Computed values

When YSi2NbO8 (space group I-4m2) is calculated with PBEsol, the static dielectric constant κ is 14.0. When Au2RuCo (space group I-4m2, #119) (in the RuRhAu2 lattice) is calculated with SevenNet-0 (machine-learned potential) (remark: without LO-TO splitting), the highest phonon wavenumber at q = 0 (without LO–TO splitting) is 140 cm^-1. When Ga4PAs3 (space group I-42m) is calculated with WC, the cell volume per atom is 22.4 Å³ per atom. We ran mBEEF on Y3PdAg2 (space group P4/mmm) and found that its DOS near E_F (about ±0.2 eV) is 0.679 states/eV per atom. When Ti3LiAl2 (space group Cmmm) is calculated with PET-OMAD-S (machine-learned potential) (remark: without LO-TO splitting), the highest phonon wavenumber at q = 0 (without LO–TO splitting) is 423 cm^-1. We ran r2SCAN on ordered Sn0.5Si0.5O2 (space group Cmmm, #65) ((010) biaxial strain, ε = +1%) and found that its strain-induced change in total energy is 4.390 meV per atom and its ⟨σ_∥⟩ (tension positive) is 7.388 GPa. We ran PBEsol on ordered AlAs0.4Sb0.6 (space group I-4m2, #119) and found that its lowest zone-centre optic mode frequency (negative when imaginary) is 52.00 cm^-1. We ran LDA+SOC on AgIrSc2 (space group P4/mmm, #123) and found that its computed bandgap energy is 0.00 eV. We ran optB86b-vdW on CdNi4Sb (space group C2/m, #12) and found that its computed bandgap energy is 0.00 eV. When CsCl-type AlRh ((110) biaxial strain, ε = -1%) is calculated with HSE06, the cell volume per atom is 12.9 Å³ per atom. When Sr4As2O (space group I4mm) is calculated with PBEsol+D3, the computed bandgap energy is 1.11 eV. We ran rVV10 on InTe (space group R3m, #160) and found that its cell volume per atom is 37.1 Å³ per atom. In experiments on InTe (Fm-3m), the volume is 29.22 Å³/atom (diffraction). We ran r2SCAN on Nb2CrZn (space group P4/mmm) (on the lattice of Nb2MoZn) (remark: without LO-TO splitting) and found that its highest phonon wavenumber at q = 0 (without LO–TO splitting) is 248 cm^-1. When CuIr3 (space group Pmmm, #47) is calculated with PET-OMAD-S (machine-learned potential), the lowest zone-centre optic mode frequency (negative when imaginary) is 112.0 cm^-1. When InGa3P2Sb2 (space group P-4m2) is calculated with r2SCAN, the isotropic shear modulus μ (Hill approximation) is 37.23 GPa, the E_Hill is 93.53 GPa, the elastic stiffness coefficient c11 is 121.1 GPa, the elastic stiffness coefficient c12 is 23.60 GPa and the elastic stiffness coefficient c13 is 45.90 GPa. When Sn2CdZnLa3 (space group Imm2, #44) is calculated with PBEsol, the enthalpy of formation is -0.61 eV/atom.